CuSe₃Br in Pmna, orthorhombic by BLYP (remark: it relaxed far from the starting structure) → formation energy per atom -0.16 eV/atom
In2BP3O12 in P63/m by r²SCAN+D3 → formation energy per atom -2.34 eV/atom
Ag₂PdO₂ in Immm, orthorhombic by HSE → formation energy per atom -0.22 eV/atom
rutile GeO₂ by LAK → formation energy per atom -1.82 eV/atom [measured: formation enthalpy -2.004 eV/atom (298.15 K)]